Calculated properties

r2SCAN+rVV10 predicts that In3BiTe (space group P21/m) has a G of 16 GPa and an E-modulus of 39 GPa. DFT-r2SCAN gives Zr5MoZn4 (space group P4/mmm) a surface energy for the energetically favored orientation and termination of 1.34 J m⁻² and a work function of the most stable termination of the lowest-energy surface of 3.28 eV. DFT-r2SCAN gives a (103)-oriented MgCu2Ge2 surface (space group I4/mmm) a surface energy σ of 0.8 J m⁻². HSE06+D3 predicts that chalcopyrite Ga2AsP (space group I-42d) has a volume per atom of 21 Å3/atom. DFT-r2SCAN predicts that a (110)-oriented Ba8PbZn15O24 surface (space group Fmm2) has a surface energy σ of 1.0 J m⁻². DFT-r2SCAN gives the (210) surface of Pt (space group Fm-3m) an electron work function of 5.5 eV. Experiment gives it a work function of 5.18 eV ((210) face). r2SCAN+U+rVV10 predicts that CuVO4 (space group Imma) has a calculated VBM–CBM gap of 0.6 eV. DFT-r2SCAN predicts that 2H-silver gallate has an E_f of -1.4 eV per atom. DFT-r2SCAN predicts that the Ca_i defect in In2Al4O9 (space group P-3c1) (remark: for that concentration alone, with the framework broken) has an Eb of one added Ca atom of -1.65 eV. DFT-r2SCAN predicts that ScAgIn2 (space group P4/mmm) has a G of 38 GPa and an E-modulus of 97 GPa. DFT-HSE06 gives Sn3(P2O7)2 (space group P21/c) a volume per atom of 15 Å3/atom. QSGW gives beta-NaFeO2-type cadmium germanium nitride a minimum vertical gap Eg,dir in qsGW of 3.09 eV.